{"compound": "Cs2HgO2", "space_group": "I4/mmm", "method": "DFT (PBE)", "volume [Å³/atom]": 30.0, "experimental value": "volume = 27.46 Å³/atom (diffraction)"}
{"compound": "LiRuF6", "space_group": "P-31c", "method": "r2SCAN meta-GGA", "volume [Å³/atom]": 12.1}
{"compound": "Rb2AgAuCl6", "space_group": "C2/m", "method": "r2SCAN+rVV10", "volume [Å³/atom]": 27.3}
{"compound": "KU2Se6", "space_group": "Immm", "method": "r2SCAN+rVV10", "volume [Å³/atom]": 27.1, "experimental value": "volume = 27.17 Å³/atom (153 K, diffraction)"}
{"compound": "DyRu3B2", "space_group": "P6/mmm", "method": "DFT (PBE)", "volume [Å³/atom]": 13.2, "experimental value": "volume = 13.08 Å³/atom (diffraction)"}
{"compound": "TaNbTc2", "space_group": "Fm-3m", "method": "r2SCAN meta-GGA", "volume [Å³/atom]": 16.0}
{"compound": "CeScS2", "space_group": "Fd-3m", "method": "DFT (PBE)", "volume [Å³/atom]": 20.4}
{"compound": "LiNiNbO4", "space_group": "C2/m", "method": "r2SCAN+U", "volume [Å³/atom]": 11.3}
{"compound": "NaCO3", "space_group": "P21/c", "method": "r2SCAN meta-GGA", "volume [Å³/atom]": 12.6}
{"compound": "monoclinic BaBiO3", "space_group": "C2/m", "method": "r2SCAN+rVV10", "volume [Å³/atom]": 16.4, "experimental value": "volume = 16.42 Å³/atom (diffraction)"}
{"compound": "Ba7Al4Ge9", "space_group": "Fmm2", "method": "r2SCAN meta-GGA", "volume [Å³/atom]": 29.1}
{"compound": "TiNb2GaC2", "space_group": "P63/mmc", "method": "r2SCAN meta-GGA", "volume [Å³/atom]": 13.0}
{"compound": "NaCoCrF6", "space_group": "Pc", "method": "DFT (PBE)", "volume [Å³/atom]": 12.8}
{"compound": "BaPdTe", "space_group": "P63mc", "method": "DFT (PBE)", "volume [Å³/atom]": 32.1}
{"compound": "Fe2S", "space_group": "Pnma", "method": "r2SCAN+rVV10", "volume [Å³/atom]": 12.7}
{"compound": "Cu2CoO3", "space_group": "Pmmn", "method": "r2SCAN meta-GGA", "volume [Å³/atom]": 10.1, "experimental value": "volume = 9.98 Å³/atom (diffraction)"}
{"compound": "CsMnFeS3", "space_group": "C2221", "method": "HSE06 hybrid DFT", "volume [Å³/atom]": 29.0}
{"compound": "Li2SnTeO6", "space_group": "Pnn2", "method": "r2SCAN meta-GGA", "volume [Å³/atom]": 10.9, "experimental value": "volume = 10.89 Å³/atom (diffraction)"}
{"compound": "Ag2V3PoS6", "space_group": "P-62m", "method": "r2SCAN meta-GGA", "volume [Å³/atom]": 18.4}
{"compound": "WOBr2", "space_group": "Immm", "method": "r2SCAN+U+rVV10", "volume [Å³/atom]": 22.7}
{"compound": "NaMgAlI6", "space_group": "P-1", "method": "r2SCAN meta-GGA", "volume [Å³/atom]": 39.8}
{"compound": "LiLa2BiO6", "space_group": "P21/c", "method": "DFT (PBE)", "volume [Å³/atom]": 14.2}
{"compound": "Mo3Se2I2", "space_group": "R3", "method": "r2SCAN meta-GGA", "volume [Å³/atom]": 25.3}
{"compound": "ErPdGe", "space_group": "P-62m", "method": "DFT (PBE)", "volume [Å³/atom]": 19.1}